- 2H-SiC [P63mc], -2.4% uniaxial strain along [0001]: PET-MAD-S 1.6 (machine-learned potential) mean atomic volume 10.2 Å³ per atom; vs experimental value: unstrained SiC (P63mc): volume 10.34 Å³/atom (diffraction)
- B2 CoGa [Pm-3m]: DFT-PBEsol mean atomic volume 11.4 Å³ per atom; vs experimental value: volume 11.92 Å³/atom (diffraction)
- Ru3Cu [P-6m2]: DFT (r2SCAN) mean atomic volume 13.2 Å³ per atom
- GaBAs2 [R3m]: PBE+D4 mean atomic volume 18.2 Å³ per atom